Computed values

Q: What does DFT (PBE) give for CuH4TeO6 (space group C2, No. 5)?
A: The formation energy is -0.9 eV/atom.

Task: estimate the hybrid DFT (HSE06) result for Li4CuAlSe4 (space group Pmmn, No. 59).
Answer: calculated band-gap energy 3.1 eV

Task: estimate the DFT (r2SCAN) result for KInTe2 (space group I-42d, No. 122).
Answer: cell volume per atom 41 A^3/atom
Experimentally, KInTe2 (I4/mcm) has a volume of 33.78 Å³/atom (296 K, diffraction).

Q: What does PBEsol+DMFT at 600 K with U = 7.7 eV, paramagnetic give for O3-NaCrO2 (space group R-3m, No. 166) (u: 7.7, double counting: following, kelvin: 600)?
A: The DMFT bandgap Eg in the PM phase is 2.9 eV, the largest long-time local moment (z component, paramagnetic DMFT) is 2.9 μ_B and the largest instantaneous local magnetic moment along one axis from DMFT is 3.07 μ_B.

Task: estimate the DFT (PBE) result for CaReMnB6 (space group Imm2).
Answer: mass density 6.63 g cm⁻³, energy above the convex hull of competing phases 38 meV per atom, E_coh 6.07 eV/atom and total DOS at the Fermi energy 0.37 per eV per atom

Task: estimate the DFT (r2SCAN) result for LiMnPtSn (space group F-43m, No. 216).
Answer: formation energy -0.6 eV/atom

Q: What does r2SCAN+U give for NiMn2Cl6 (space group P2/m, No. 10)?
A: The cell volume per atom is 22 A^3/atom.

Task: estimate the r2SCAN+U result for Na3CrF6 (space group Fm-3m, No. 225).
Answer: total magnetic moment per atom 0.3 μ_B/atom

Task: estimate the DFT (r2SCAN) result for FeB-type YbAg.
Answer: cell volume per atom 25 A^3/atom
When YbAg (Pnma) is measured, the volume is 26.72 Å³/atom (diffraction).

Q: What does DFT (r2SCAN) give for VWB2 (space group Amm2, No. 38)?
A: The shear modulus of elasticity is 233 GPa and the E is 566 GPa.

Q: What does DFT (r2SCAN) give for Hf2NiOs (space group Fm-3m, No. 225)?
A: The formation energy is -0.6 eV/atom.

Q: What does PBEsol, at the ground state's structure give for LaBiO2Cl2 (space group Pmma, No. 51)?
A: The estimated depth of the Ce³⁺ 5d level below the conduction band edge is 0.11 eV.

Q: What does DFT (r2SCAN) give for YOs2Ir3 (space group P6/mmm, No. 191)?
A: The formation energy is 0.0 eV/atom.

Task: estimate the r2SCAN+U result for Cs3Co2O5 (space group C2/m, No. 12).
Answer: mass density 4.88 g cm⁻³ and energy above the convex hull of competing phases 37 meV per atom

Task: estimate the HSE06+D3 result for Tl2Hg3Se3S (space group P-1).
Answer: calculated smallest valence-to-conduction band separation at the same k-point 1.99 eV and energy above the convex hull of competing phases 3 meV per atom

Q: What does DFT (r2SCAN) give for LiLaTiO4 (space group Ama2, No. 40)?
A: The energy above the convex hull of competing phases is 71 meV per atom.

Task: estimate the PET-OMAD, anharmonic (SCPH) (on a structure that the potential relaxed and DFT didn't) result for ordered Cs0.2K0.8Br (space group Immm, No. 71) (temperature: 300).
Answer: minimum static SCPH frequency in the supercell at room temperature with a machine-learning interatomic potential 8 cm-1, static ω of the softest cell-doubling phonon (T = 300 K, SCPH, ML potential) 15 cm-1, lowest static optical phonon frequency at Γ, if that mode is polar (SCPH, ML potential, 300 K) 29 cm-1, anharmonicity measure σ^A at room temperature (SCPH, MLIP) 0.44, vibrational free energy at room temperature from SCPH with a machine-learned potential -82.1 meV per atom and minimum T with no imaginary phonon modes (SCPH + MLIP) 0.0 K

Q: What does the RPA on formation and cohesion (on PBEsol's orbitals) give for pyrite-type PtAs2?
A: The formation energy E_f at the RPA level is -0.59 eV/atom.
As measured, PtAs2 (Pa-3) has a formation enthalpy of -176 kJ/mol, or -0.607 eV per atom (give or take 0.051, at 298 K, from decomposition pressures by torsion effusion).

Q: What does r2SCAN+rVV10 give for BaPdCl4 (space group P42/mmc, No. 131)?
A: The total magnetic moment per atom is 0.0 μ_B/atom.

Task: estimate the hybrid DFT (HSE06) result for NaZnP (space group P-6m2).
Answer: calculated band-gap energy 1.2 eV

Q: What does DFT (r2SCAN) give for UPdSn (space group P63mc, No. 186)?
A: The calculated band-gap energy is 0.0 eV.
In the lab, it shows a band gap of 0 eV (GaGeLi type, a metal, no gap).

Q: What does DFT (r2SCAN) give for Li6NI2Br (space group Fm-3m, No. 225)?
A: The cell volume per atom is 20 A^3/atom.

Task: estimate the DFT (r2SCAN) result for YbZrO3 (space group R-3, No. 148).
Answer: formation energy -3.5 eV/atom

Task: estimate the DFT (r2SCAN) result for Nb3Si2 (space group P4/mbm, No. 127).
Answer: K0 203 GPa